DFT results

LiMgZnMn3O8 [R3m], -2.25% biaxial strain in the (0001) plane by PBEsol -> net spin moment 0.57 μ_B/atom
Fe-Pt-Pd-Ni compound FePtPdNi [Pmmm], -1.5% (010) biaxial strain by LAK -> net spin moment 1.26 μ_B/atom
LiFePO4 [Fdd2] by PBE -> net spin moment 0.57 μ_B/atom; vs experiment: LiFePO4 (orthorhombic olivine, Pnma): saturation moment per atom = 0.6286 μB (single crystal, in a saturating field, 5 K, pulsed-field magnetization)
Ni3Fe [R-3m] by PBEsol -> net spin moment 1.10 μ_B/atom; vs experiment: Fe0.25Ni0.75 (Pm-3m): saturation moment per atom = 1.22 μB (single crystal, 300 K, atomically ordered, volume magnetization)
cobalt nickel silicide CoNiSi [Pnma] by PBE -> net spin moment 0.03 μ_B/atom
lithium lead chromium fluoride LiPbCr2F9 [C2/c] by r2SCAN -> net spin moment 0.00 μ_B/atom
cadmium manganese selenide CdMnSe2 [P3m1] by HSE03 (remark: not the ground state) -> net spin moment 1.25 μ_B/atom
Cr-Au compound CrAu4 [I4/m], -1% strain applied along the [100] axis by PBE -> net spin moment 0.77 μ_B/atom
Fe-Co-Pd compound Fe4Co3Pd [P4/mmm], P4/mmm ordering, 33% unlike pairs by PBE -> net spin moment 2.08 μ_B/atom
chromium sulfide bromide [Pmmn] by LDA (VWN) -> net spin moment 1.00 μ_B/atom; vs experiment: saturation moment per atom = 0.9167 μB (orthorhombic layered van der Waals, single crystal, in a saturating field, magnetization)
Ru-Rh-Co compound RuRhCo2 [Cmmm], +0.8% (001) biaxial strain by PBEsol -> net spin moment 0.49 μ_B/atom
CoRu3Si4 [Pm], at 6 GPa by PBE -> net spin moment 0.06 μ_B/atom
NbTi2VS8 [P2/m] by PBE -> net spin moment 0.11 μ_B/atom
Co2Pd [Immm] by PBE -> net spin moment 1.27 μ_B/atom
L10 PdMn by LDA (VWN) (remark: not the ground state) -> net spin moment 2.20 μ_B/atom
strontium calcium nickel oxide SrCaNi4O8 [Pmmn] by r2SCAN -> net spin moment 0.29 μ_B/atom